Calculations on wurtzite Al₀.₇₅Sc₀.₂₅N with 2.08% Y on the cation sublattice (cell and ions relaxed to zero stress, single Al₃₅Sc₁₂YN₄₈ SQS cell) with DFT (LDA) (remark: not checked against measurements) yield a lattice constant a of 3.215 Å and a lattice constant c of 4.958 Å.

With r2SCAN+rVV10, we obtain for Hf₀.₅Zr₀.₅O₂ in the polar orthorhombic Pca2_1 structure with Al replacing 12.5% and Si replacing 6.25% of the cations, charge-balanced by vacancies on 3.12% of the O sites (cell and ions relaxed to zero stress, single Hf₁₃Zr₁₃Al₄Si₂O₆₂ SQS cell) (remark: not checked against measurements; the polar phase is strongly distorted) a lattice constant a of 5.230 Å, a lattice constant b of 4.974 Å and a lattice constant c of 5.017 Å.

With DFT-PBEsol, we obtain for SrTiO₃ in the perovskite structure with 1 La and 1 Al substituting for Sr and Ti, respectively, per 4 f.u. (lowest arrangement found, (110) film clamped to the lattice of SrRuO3, space group P1, pseudocubic axes a ≤ b) (remark: not checked against measurements; for one orientation of the dopants) a lattice constant a of 3.860 Å, a lattice constant b of 3.867 Å, a lattice constant c of 3.900 Å, a volume per formula unit of 58.20 Å³, a mean bond angle at the anions that join octahedra of 169.4 degrees and a largest deviation of a cell angle from 90° of 1.1 degrees.

With DFT-PBEsol, we obtain for perovskite-type LaLuO₃ ((001) epitaxial film at a biaxial misfit strain of +1%, P21/m phase, pseudocubic axes chosen so that a ≤ b) (remark: not checked against measurements) a lattice constant a of 4.179 Å, a lattice constant b of 4.179 Å, a lattice constant c of 4.106 Å, a volume per formula unit of 71.67 Å³, a mean bond angle at the anions that join octahedra of 142.2 degrees and a largest deviation of a cell angle from 90° of 1.8 degrees.

With DFT (LDA), we obtain for a rocksalt SrO/BaO (110) superlattice (1/1 cation-layer repeat, stress σ = 0, SG P4mm, axes apc ≤ bpc) (remark: not checked against measurements) a lattice constant a of 5.240 Å, a lattice constant b of 5.240 Å, a lattice constant c of 5.352 Å and a volume per formula unit of 36.74 Å³.

With r2SCAN+rVV10, we obtain for a rock-salt MgO supercell with 4 of its 16 Mg atoms replaced by Be (lowest arrangement found, stress-free, space group Pmn21, pseudocubic axes a ≤ b ≤ c) (remark: not checked against measurements) a lattice constant a of 4.167 Å, a lattice constant b of 4.167 Å, a lattice constant c of 4.168 Å, a volume per formula unit of 18.10 Å³ and a largest deviation of a cell angle from 90° of 0.6 degrees.

Calculations on the rutile phase of TiO₂ ((101) film strained 50% of the way to the lattice of MoO2, space group P1, the ideal rutile cell's axes) with DFT (LDA) (remark: not checked against measurements; its symmetry isn't settled) yield a lattice constant a of 4.564 Å, a lattice constant b of 4.683 Å, a lattice constant c of 2.904 Å, a volume per formula unit of 31.02 Å³ and a largest deviation of a cell angle from 90° of 1.6 degrees.

With DFT-r2SCAN, we obtain for wz-AlN:Ca,Si with 4.17% Ca and 4.17% Si as percentages of all cation sites (cell and ions relaxed to zero stress, single Al₄₄Ca₂Si₂N₄₈ SQS cell) (remark: not checked against measurements) a lattice constant a of 3.126 Å and a lattice constant c of 5.006 Å.

As measured, Ni2Si (Pnma) has a = 4.99, b = 3.72, c = 7.06 Å (diffraction, on the paper's own axes). Calculations on orthorhombic Ni₂Si (lattice parameters b < a < c) with DFT-r2SCAN yield a lattice constant a of 4.932 Å, a lattice constant b of 3.698 Å and a lattice constant c of 7.009 Å.

With DFT-PBEsol, we obtain for polar Pca2₁ Hf₀.₅Zr₀.₅O₂ containing Sr on 3.12% of cation sites together with compensating O-site vacancies on 1.56% of O sites ((001) film, 0% biaxial strain, one Zr₁₆Hf₁₅SrO₆₃ SQS) (remark: not checked against measurements) a lattice constant a of 5.253 Å, a lattice constant b of 5.040 Å and a lattice constant c of 5.080 Å.

Calculations on GaN in the flat-layer P6_3/mmc-type hexagonal structure (planarity imposed), 16.7% of cation sites occupied by Y (εxx = εyy = +2% referred to the wurtzite phase's (0001) plane, one SQS realization, Ga₄₀Y₈N₄₈) with DFT-r2SCAN (remark: not checked against measurements) yield a lattice constant a of 3.358 Å and a lattice constant c of 4.958 Å.

With r2SCAN+rVV10, we obtain for the rutile phase of TiO₂ (C2 phase, (111) thin film with +2% in-plane biaxial strain, axes as in undistorted rutile, a ≤ b) (remark: not checked against measurements; functionals give different space groups) a lattice constant a of 4.649 Å, a lattice constant b of 4.649 Å, a lattice constant c of 2.951 Å, a volume per formula unit of 31.87 Å³ and a largest deviation of a cell angle from 90° of 1.3 degrees.